Simulation summary

Calculations on Cd3HgSe3S [Pm] with Stillinger-Weber (force field) yield a volume of 27 Å³ per atom.
With GGA-PBE, we obtain for CuAl [R-3m] a volume of 14 Å³ per atom. When CuAl (C2/m) is measured, the volume is 14.03 Å³/atom (diffraction).
Calculations on SrN2 (strontium diazenide) [I4/mmm] with DFT-LDA yield a volume of 14 Å³ per atom.
With EAM (force field), we obtain for L12 zirconium trialuminide [Pm-3m] a volume of 18 Å³ per atom. Experiment gives ZrAl3 (I4/mmm) a volume of 17.26 Å³/atom (diffraction).
Calculations on LiSbSe2 [P2_1/m] with r²SCAN yield a volume of 25 Å³ per atom.
With r²SCAN, we obtain for VTiGe2Si2 [F222] a volume of 14 Å³ per atom.
With PET-OMat-S (machine-learned potential), we obtain for NiLa2O4 [Fmmm] a volume of 15 Å³ per atom. As measured, NiLa2O4 (Cmce) has a volume of 13.44 Å³/atom (diffraction).
With PET-MAD-S 1.6 (machine-learned potential), we obtain for SiGe7 [P-43m] a volume of 23 Å³ per atom.
With GGA-PBEsol, we obtain for Si4GeC3 [P3m1] a volume of 13 Å³ per atom.
Calculations on clinoenstatite-type magnesium metagermanate with rigid-ion Morse (force field) yield a volume of 12 Å³ per atom. As measured, MgGeO3 (C2/c) has a volume of 10.88 Å³/atom (293 K, diffraction).
With GGA-PBE, we obtain for Cs2PdI6 [I4/mmm] a volume of 44 Å³ per atom.
Calculations on Cu3Ti-type SnCu3 with GGA-PBEsol yield a volume of 14 Å³ per atom. Experimentally, SnCu3 (Pmmn) has a volume of 14.05 Å³/atom (diffraction).